First-principles data

Within PBE, barium hexafluorozirconate (BaZrF6) (Cmme) is found to have a calculated density of 4.58 g/cm3, an energy above the lowest-energy combination of other phases of 13 meV per atom and an E_coh of 5.72 eV atom⁻¹.
MnCu6In (R-3m) was studied in r²SCAN, where its V/N equals 13.1 Å^3/atom.
Within r²SCAN, Fe2CaSe4 (C2/c) is found to have a formation energy per atom of -0.84 eV atom⁻¹.
Zn3PtPdNa (C222_1) was studied in r²SCAN, where its magnetization M equals 0.00 Bohr magnetons per atom.
Within r²SCAN, Tl3CsF4 (Cm) is found to have a calculated density of 7.12 g/cm3 and an E_coh of 3.42 eV atom⁻¹.
Within r2SCAN+rVV10, Eu2GeS4 (P2_1/m) is found to have a formation energy per atom of -1.56 eV atom⁻¹.
RhVSb (F-43m) was studied in r²SCAN, where its formation energy per atom equals -0.44 eV atom⁻¹.
AuCuCs2O2 (Imm2) was studied in HSE06+D3, where its V/N equals 24.4 Å^3/atom.
Cr2AsP3 (Pm) was studied in r²SCAN, where its max. atomic moment equals 2.28 μB, its saturation magnetisation μ_0M_s equals 0.00 T and its FM stabilisation energy against the most favourable competing order equals -147 meV per magnetic atom.
Within r2SCAN+rVV10, Nd3C18Se2F5 (P1) is found to have a V/N of 12.5 Å^3/atom.
Experiment gives GaVMn2 (Fm-3m) a saturation moment per atom of 0.45 μB (polycrystal, 5 K, SQUID VSM magnetisation). GaVMn2 (Fm-3m) was studied in PBE, where its magnetization M equals 0.49 Bohr magnetons per atom.
In experiments on As2TeSe2 (amorphous), the optical gap is 1.01 eV (optical absorption edge). As2TeSe2 (C2/m) was studied in rev-vdW-DF2, where its calculated VBM–CBM gap equals 0.39 eV.
OsWB3 (P6_3mc) was studied in r²SCAN, where its calculated VBM–CBM gap equals 0.00 eV.
CoCrN2 (Pna21) was studied in r²SCAN, where its magnetization M equals 0.25 Bohr magnetons per atom.
Within r2SCAN+U, Fe5O4H4F6 (P-1) is found to have a calculated density of 3.95 g/cm3.
Ta3SI4Br3 (P3m1) was studied in r2SCAN+D3, where its calculated smallest direct bandgap minus fundamental bandgap of an isolated layer equals 0.00 eV, its isolated-layer ionization energy IE (work function if metallic) equals 5.27 eV, its vacuum level offset ΔE_vac between the two sides of an isolated layer equals 1.43 eV, its calculated band gap shift of the free-standing single layer relative to the bulk equals 0.12 eV and its total magnetic moment per area of an isolated single layer equals 0 μB per nm².
Within r²SCAN, Ru2Eu (Fd-3m) is found to have a calculated VBM–CBM gap of 0.00 eV.
Within r²SCAN, Al2CdZr (P4/mmm) is found to have a V/N of 18.3 Å^3/atom.
Within HSE06, HoLiO2 (P3m1) (remark: 4f levels left out) is found to have a calculated VBM–CBM gap of 6.25 eV.
Measurements on Sb2S3 (Pnma) find a smallest direct gap of 1.72 eV (single crystal, optical absorption). Sb2S3 (R-3m) was studied in HSE06, where its calculated lowest direct bandgap equals 0.79 eV.
BiPd2Gd5 (I4/mcm) was studied in PBE, where its magnetization M equals 0.93 Bohr magnetons per atom.
Within PBE, Ir2LaP2 (I4/mmm) is found to have a magnetization M of 0.00 Bohr magnetons per atom.
Within r2SCAN+U, VK3Br5 (P6_3/mcm) is found to have a max. atomic moment of 2.63 μB, a saturation magnetisation μ_0M_s of 0.00 T and a FM stabilisation energy against the most favourable competing order of -9 meV per magnetic atom.
Ba3Gd2Sc2O9 (R32) was studied in PBE, where its magnetization M equals 0.00 Bohr magnetons per atom.
Fe2NiIr (P4/mmm) was studied in r²SCAN (remark: the magnetic order is undecided), where its max. atomic moment equals 3.23 μB, its saturation magnetisation μ_0M_s equals 1.82 T, its absolute spin polarisation at the Fermi level equals 51 % and its FM stabilisation energy against the most favourable competing order equals 4 meV per magnetic atom.
ZnSbF7 (Imma) was studied in r²SCAN, where its V/N equals 15.8 Å^3/atom.
Within r2SCAN+D4, Au6SeS3 (Cm) is found to have a calculated density of 9.78 g/cm3.
Al2Na5P (P-6m2) was studied in LAK, where its magnetization M equals 0.00 Bohr magnetons per atom.
Within r²SCAN, MnThSi (P4/nmm) is found to have a formation energy per atom of -0.56 eV atom⁻¹.
RhLi (P-6m2) was studied in r2SCAN+rVV10 (remark: the magnetic order is undecided), where its max. atomic moment equals 0.36 μB, its saturation magnetisation μ_0M_s equals 0.00 T, its absolute spin polarisation at the Fermi level equals 0.0 % and its FM stabilisation energy against the most favourable competing order equals -2.7 meV per magnetic atom.
BaCS3 (Pnma) was studied in an optimally tuned hybrid with spin-orbit coupling, where its calculated VBM–CBM gap equals 2.73 eV.
AlScBeS4 (Pnma) was studied in r2SCANh, where its calculated density equals 2.47 g/cm3.